Computed values

When Sr2NbHfO6 (P4/mmm) (at 8 GPa) is calculated with MACE-MPA-0 (machine-learned potential), the mean atomic volume is 13.3 A^3/atom.
We ran DFT-PBEsol on a sheet of gallium monosulfide and found that its CBM depth below vacuum is 3.80 eV.
When 14H-carborundum (No. 156) is calculated with PBE0@PBE, the calculated minimum vertical band gap is 4.622 eV. Experimentally, SiC (cubic, F-43m) has a smallest direct gap of 6.0 eV (300 K).
We ran revPBE on IrCo (No. 166) and found that its N(E) within ~0.4 eV of E_F is 1.296 states/eV per atom and its highest spin magnetic moment among all atomic sites is 1.690 μB.
We ran BLYP+D3 on Ga3AlN4 (P3m1) and found that its m_e* is 0.21 m_e.
We ran DFT-PBE on Ta2ZrCN2 (Cm) and found that its average Zr-site bond length (6 nearest neighbors) is 2.281 Å.
When hexagonal Mg2Ni is calculated with r2SCAN+rVV10 (remark: doubtful: it includes the strain energy of another functional's geometry), the enthalpy of formation is -0.12 eV atom⁻¹. Experimentally, Mg2Ni (P6222) has a formation enthalpy of -39.7 kJ/mol (by calorimetry).
We ran mBJ on beta-tin(II) selenide (under biaxial strain of +2% in the (010) plane, other dimensions fixed) and found that its calculated minimum vertical band gap is 0.793 eV. In experiments on unstrained SnSe (orthorhombic layered Pmcn, Pnma), the smallest direct gap is 1.05 eV (300 K, polarised white-light reflection/transmission).
We ran GW (G0W0@PBEsol) on hexagonal gallium monophosphide (under biaxial strain of -1% in the (10-10) plane) and found that its calculated minimum vertical band gap is 2.042 eV. In experiments on GaP (P63mc), the band gap is 2.19 eV (nanostructure, film, 10 K, photoluminescence excitation).
We ran revPBE+D3(BJ) on a sheet of zinc(II) chloride (under an in-plane biaxial strain of -1%) and found that its CBM depth below vacuum is 2.94 eV.
We ran EAM (force field) on ordered W0.25Mo0.75 (No. 51) (+1.2% strain applied along the [001] axis) and found that its elastic strain energy is 2.343 meV per atom and its uniaxial stress (tension positive) is 3.986 GPa.
We ran DFT-PBEsol on Na6LiAgS4 (C2/m) (+2% biaxial strain in the (010) plane) and found that its elastic strain energy is 2.905 meV per atom and its mean biaxial stress (tension positive) is 1.059 GPa.
We ran DFT-PBEsol on Ga2Al2PAs3 (P-4m2) (+1% biaxial strain in the (001) plane, other dimensions held) and found that its m_h* (harmonic average over directions) is 0.175 m_e, its elastic strain energy is 2.293 meV per atom and its mean biaxial stress (tension positive) is 1.622 GPa.
When 6H-cadmium diiodide (No. 156) is calculated with rVV10, the mean atomic volume is 36.5 A^3/atom. When CdI2 (R-3m) is measured, the volume is 35.47 Å³/atom (diffraction).
We ran PET-OMat-S (machine-learned potential) on VW2Ge3Si3 (No. 107) and found that its enthalpy of formation is -0.15 eV atom⁻¹.
When ordered W0.5Mo0.5O3 (No. 6) (under biaxial strain of +3% in the (001) plane, other dimensions fixed) is calculated with rVV10 (remark: doubtful), the m_e* is 1.25 m_e.
We ran DFT-HSE06 on AlB5N6 (P-62m) and found that its calculated E_gap is 4.68 eV.
We ran MACE-MPA-0 (machine-learned potential) on ordered Ba0.5Ca0.5NbO3 (No. 123) and found that its c44 is 38.69 GPa.
We ran PW91 on NaCl-type zirconium monoboride (No. 225) (cell parameters taken from ZrC) and found that its N(E) within ~0.2 eV of E_F is 0.529 states/eV per atom and its average Fermi velocity is 6.817 10⁵ m/s.
When a sheet of Zr3SSe3Te2 is calculated with DFT-HSE06 (remark: doubtful: this k-mesh is coarse for a metal), the ionization potential (IP) is 5.35 eV.
We ran DFT-PBEsol on BeCo2Si (No. 225) and found that its mean atomic volume is 9.3 A^3/atom.
We ran HSE06@PBE on K2Au2Zr2PN3 (Fmm2) and found that its calculated minimum vertical band gap is 0.953 eV.
When CoAl (P213) (-0.5% uniaxial strain along [001]) is calculated with SevenNet-l3i5 (machine-learned potential), the elastic strain energy is 0.182 meV per atom and the uniaxial stress (tension positive) is -0.946 GPa.
When GaSbSTe2 (No. 160) is calculated with PBE+D3(BJ), the enthalpy of formation is -0.20 eV atom⁻¹.
When RbVCl3 (No. 194) is calculated with DFT-r2SCAN, the highest spin magnetic moment among all atomic sites is 2.647 μB. As measured, RbVCl3 (P63/mmc) has an ordered moment of 2.3 μB (for V, extrapolated to 0 K).
When Ga2AlP3 (No. 156) is calculated with PBE+D3(BJ), the mean atomic volume is 20.5 A^3/atom.
When KSbN2O8 (No. 148) is calculated with HSE06@PBE, the calculated E_gap is 3.91 eV.
We ran DFT-PBE on CoNi4Si10 (No. 71) (+3% strain applied along the [001] axis) and found that its longest center-to-vertex distance in the Ni coordination polyhedron is 2.394 Å and its mean transverse normal strain is -0.904 %.
When Sr2Ga3Al5 (P2) is calculated with DFT-PBEsol, the mean atomic volume is 21.4 A^3/atom.
We ran PBE+D3(BJ) on ordered CuIn0.5Ga0.5Se2 (No. 82) and found that its mean atomic volume is 23.2 A^3/atom.
When ordered NbS0.25Se1.75 (No. 6) is calculated with PBE+D3(BJ), the density is 6.315 g/cm^3, the avg. NN distance r_NN is 2.557 Å, the length of lattice vector a is 5.907 Å, the cell length b is 3.408 Å, the c-axis lattice parameter is 12.50 Å and the β angle of the conventional unit cell is 90.02 degrees.
When Ta2NbN3 (Amm2) is calculated with SevenNet-0 (machine-learned potential), the Hill shear modulus is 152.2 GPa, the aggregate Young's modulus Y (VRH) is 395.9 GPa, the polycrystalline Poisson's ratio ν (Hill average) is 0.301, the speed of sound (longitudinal, polycrystalline) is 6.540 km/s, the shear sound speed (polycrystalline) is 3.490 km/s and the elastic Debye temperature θ_D is 521.8 K.